Simulation summary

When In₃Au₄Sb₃ in No. 156 ((0001) in-plane biaxial strain of -1%) is calculated with r²SCAN, the density of states within about 0.2 eV of the Fermi level is 0.345 states/eV per atom, the energy relative to the unstrained cell is 1.481 meV/atom and the mean in-plane stress, positive in tension is -0.931 GPa.
We ran GGA-PBEsol on Pd₃GeSe₅ in No. 146 and found that its density of states within about 0.2 eV of the Fermi level is 0.368 states/eV per atom.
We ran r²SCAN on La5Y3Sb8 in R-3m (+2.25% biaxial strain in the (0001) plane) and found that its lattice constant a is 9.305 Å, its lattice constant c is 21.80 Å, its density is 5.897 g/cm³, its mean distance to the nearest neighbour is 3.216 Å, its shortest distance from La to its first shell of neighbours is 3.241 Å and its longest distance from La to its first shell of neighbours is 3.298 Å.
When Hf₂Si in No. 140 (uniaxially strained by +3% along [100], zero transverse strain) is calculated with r²SCAN, the density of states within about 0.2 eV of the Fermi level is 0.364 states/eV per atom, the energy relative to the unstrained cell is 13.59 meV/atom and the uniaxial stress, positive in tension is 7.699 GPa.
When KAuCdTe2 in P2/c is calculated with HSE, the calculated smallest direct gap is 2.830 eV.
When ZnSnSe₂ in No. 156 (at a pressure of 2 GPa) is calculated with HSE06+D3(BJ), the calculated band gap is 0.66 eV.
We ran LDA on PdZr₃ in No. 223 and found that its calculated band gap is 0.00 eV.
We ran vdW-DF-cx on Al₅Cu₂Ni₂Ru in No. 99 and found that its volume is 12.6 Å³ per atom.
We ran GGA-PBEsol on PbIrBa in No. 129 (at a pressure of 2 GPa) and found that its volume is 27.1 Å³ per atom.
When Sn4NO in I41md is calculated with HSE (remark: doubtful: it includes the strain energy of another functional's geometry), the formation energy is 0.28 eV per atom.
When C₄O₂Se₄ in No. 14 is calculated with rVV10, the volume is 18.8 Å³ per atom.
When Ru₄NbGe₃ in No. 139 is calculated with PET-OMat-S (machine-learned potential), the formation energy is -0.24 eV per atom.
When Sn₃Ag₃Y₃SrBa₂ in No. 44 is calculated with GGA-PBEsol, the formation energy is -0.45 eV per atom.
When BiAgCa in No. 186 (at a pressure of 2 GPa) is calculated with r²SCAN, the volume is 25.6 Å³ per atom.
We ran r²SCAN on TlGaF₆ in No. 148 and found that its volume is 13.3 Å³ per atom.
When Ni₂Se₃ in No. 166 (at the lattice parameters of Pd₂Se₃) is calculated with r2SCAN+rVV10, the calculated band gap is 0.00 eV.
When beta-oxygen (O) ((0001) in-plane biaxial strain of +2%) is calculated with LDA, the largest spin moment on one atom is 0.568 μB, the energy relative to the unstrained cell is 0.758 meV/atom and the mean in-plane stress, positive in tension is 0.389 GPa.
When Y2BiS in Fd-3m is calculated with GGA-PBEsol, the volume is 25.0 Å³ per atom.
When Al₂Co₂AuFeTi₂ in No. 115 (biaxially strained by +1.5% in the (001) plane, cell otherwise fixed) is calculated with GGA-PBEsol, the density of states within about 0.4 eV of the Fermi level is 0.612 states/eV per atom, the largest spin moment on one atom is 1.078 μB, the energy relative to the unstrained cell is 7.227 meV/atom and the mean in-plane stress, positive in tension is 5.605 GPa.
When TaB2 in P6/mmm (on the lattice of CrB2) is calculated with SevenNet-0 (machine-learned potential), the bulk modulus is 512 GPa. Measurements on TaB2 (AlB2-type hexagonal, P6/mmm) find a bulk modulus of 336.3 GPa (powder, equation of state from high-pressure X-ray diffraction).
We ran r2SCAN+D3(BJ) on NbS in No. 187 (uniaxial [11̄00] strain of -0.75%) and found that its volume is 15.3 Å³ per atom. Experimentally, unstrained NbS (P-6m2) has a volume of 15.55 Å³/atom (diffraction).
When baddeleyite TiO₂ (uniaxial [010] strain of +1%) is calculated with r²SCAN, the volume is 9.7 Å³ per atom. As measured, unstrained TiO2 (P21/c) has a volume of 8.68 Å³/atom (diffraction).
We ran r²SCAN on VCs₂I₅Br in No. 107 and found that its volume is 42.1 Å³ per atom.
We ran HSE on GaKSe₂ in No. 122 and found that its calculated band gap is 2.78 eV.
We ran optPBE-vdW on Fe6AlGe in P-6m2 (no spin) and found that its density of states within about 0.2 eV of the Fermi level is 2.543 states/eV per atom and its energy relative to the ferromagnetic start is 283.1 meV per Fe atom.
We ran GW (G0W0 from r2SCAN) on C₅H₅BO₄ in No. 14 ((001) in-plane biaxial strain of -1.2%) and found that its calculated band gap is 5.23 eV.
When TiWZr₂Te₈ in No. 12 is calculated with HSE, the density of states within about 0.4 eV of the Fermi level is 0.402 states/eV per atom.
When Zr4Ta2SiC4 in C2/m (at 4 GPa) is calculated with GGA-PBEsol, the density of states within about 0.4 eV of the Fermi level is 0.330 states/eV per atom.
We ran GGA-PBEsol on ZnRb₂GeSe₄ in No. 125 and found that its energy relative to the I-42m order is 8.873 meV/atom and its hole mass (harmonic mean over directions) is 0.626 m_e.
We ran MACE-MPA-0 (machine-learned potential) on PdCoTi₆ in No. 200 and found that its bulk modulus is 134 GPa.
We ran optB88-vdW on L12 TiPd3 in Pm-3m (-1.2% biaxial strain in the (111) plane) and found that its calculated band gap is 0.00 eV.
When HfSn₃O₈ in No. 21 (at the lattice parameters of Sn₃GeO₈) is calculated with r²SCAN, the calculated smallest direct gap is 3.840 eV.